Calculated properties

[LDA] Ca1 Ga1 N1 in P4/nmm (remark: doubtful: it includes the strain energy of another functional's geometry): formation energy from the elements = -0.97 eV per atom
[HSE06@PBE] half-Heusler HfPtGe, +1.6% uniaxial strain along [001]: calculated VBM–CBM gap = 1.32 eV
[PET-OMAD-S (machine-learned potential)] α-titanium: V/N = 16.7 Å3/atom [experiment: volume = 17.66 Å³/atom (diffraction)]
[r2SCAN] tetragonal YC2 in I4/mmm: electronic DOS in a window of about ±0.2 eV centered on the Fermi energy = 0.240 states/eV per atom, mean Fermi velocity ⟨v_F⟩ = 9.736 10⁵ m/s, ħω_p (directional average) = 7.107 eV, in-plane Drude plasma frequency = 6.551 eV, intraband plasma energy for polarisation parallel to the c axis = 8.106 eV, ⟨ρλ⟩ (orientational average) = 10.42 10⁻¹⁶ Ω m²
[PBEsol] Mg1 Se2 Zn1 in R-3m, +1% biaxial strain in the (0001) plane: incompressibility = 69 GPa
[PBE] fcc silver: V/N = 17.8 Å3/atom [experiment: volume = 17.06 Å³/atom (diffraction)]
[PBEsol+D3(BJ)] Be1 Cd1 S1 Se1 in P3m1, -1.2% biaxial strain in the (0001) plane: calculated VBM–CBM gap = 0.85 eV
[PET-OMAD-S (machine-learned potential)] HgZnSSe in P3m1: Hill-averaged shear modulus G_H = 20.63 GPa, isotropic Young's modulus in the Voigt–Reuss–Hill (VRH) scheme = 55.35 GPa, single-crystal elastic constant C11 = 79.63 GPa, single-crystal elastic constant C12 = 43.90 GPa, single-crystal elastic constant C13 = 41.60 GPa, single-crystal elastic constant C33 = 117.0 GPa
[PBEsol] ZrPt2Si2 in I4/mmm: formation energy from the elements = -0.89 eV per atom
[PET-OMAD-S (machine-learned potential)] Ta3 V1 in Fm-3m: formation energy from the elements = 0.04 eV per atom
[PET-OMAD-S (machine-learned potential)] Cr (chromium) in Im-3m, at 4 GPa: V/N = 10.9 Å3/atom [experiment: Cr (Im-3m) at ambient pressure: volume = 11.99 Å³/atom (diffraction)]
[r2SCAN] α-Ta2C in P-3m1, -1.2% biaxial strain in the (0001) plane (remark: doubtful): mean Fermi velocity ⟨v_F⟩ = 4.709 10⁵ m/s